First-principles data

MgZrN2 [R3m, No. 160] was studied in DFT-r2SCAN, where its energy of formation equals -1.52 eV/atom.

Within DFT-r2SCAN, Ni3ZnGa2 [P6/mmm, No. 191] is found to have an energy of formation of -0.29 eV/atom.

Within DFT-r2SCAN, ZrPdAu2 [Pmmn, No. 59] is found to have an energy of formation of -0.67 eV/atom.

Within DFT-r2SCAN, Ti4GeC2O [R-3m] is found to have an energy of formation of -1.39 eV/atom.

MoHgB [Imma, No. 74] was studied in DFT-r2SCAN, where its energy of formation equals -0.07 eV/atom.

Within DFT-r2SCAN, Li4TlBiO6 [P2/c, No. 13] is found to have an energy of formation of -1.51 eV/atom.

Within DFT-PBEsol, Ba2Zr2Al7As [P-3m1, No. 164] is found to have an energy of formation of -0.44 eV/atom.

Within r2SCAN+U+rVV10, Co2TeO6 [R-3, No. 148] is found to have an energy of formation of -1.10 eV/atom.

Mn12P23S [P1, No. 1] was studied in DFT-r2SCAN, where its energy of formation equals -0.40 eV/atom.

Within r2SCAN+rVV10, TlZr4Te5 [P3m1, No. 156] is found to have an energy of formation of -0.95 eV/atom.

Cd4Te3Se [P-43m, No. 215] was studied in r2SCAN+rVV10, where its energy of formation equals -0.56 eV/atom.

Within r2SCAN+rVV10, CaSnN2 [Pna21, No. 33] is found to have an energy of formation of -0.64 eV/atom.

Within r2SCAN+U, Mg3GaV4P16O48 [P2, No. 3] is found to have an energy of formation of -2.49 eV/atom.

As measured, Ga2S3 (Cc) has a formation enthalpy of -516 kJ/mol (298 K, thermochemical tables). Within r2SCAN+rVV10, gallium(III) sulfide [P-3c1, No. 165] is found to have an energy of formation of -0.77 eV/atom.

Ca3Mg5F16 [P21/c, No. 14] was studied in r2SCAN+rVV10, where its energy of formation equals -3.98 eV/atom.

Within DFT-r2SCAN, Si39C41 [C2, No. 5] is found to have an energy of formation of -0.25 eV/atom.

Within DFT-r2SCAN, Cr2SnF8 [P-1, No. 2] is found to have an energy of formation of -2.91 eV/atom.

Ag15MgCd8AlGe7Se32 [P1, No. 1] was studied in HSEsol, where its energy of formation equals -0.44 eV/atom.

Within DFT-r2SCAN, AcScGe [I4/mmm, No. 139] is found to have an energy of formation of -0.74 eV/atom.

Ba7Ir2O12 [R32, No. 155] was studied in DFT-r2SCAN, where its energy of formation equals -2.30 eV/atom.

BaLaSiO3N [P212121] was studied in DFT-r2SCAN, where its energy of formation equals -2.88 eV/atom.

Ba10Ga4O [I222] was studied in r2SCAN+rVV10, where its energy of formation equals -0.55 eV/atom.

PtSnGe [P21/c] was studied in DFT-r2SCAN, where its energy of formation equals -0.39 eV/atom.

BiMgZnVO6 [P21/m, No. 11] was studied in DFT-r2SCAN, where its energy of formation equals -2.20 eV/atom.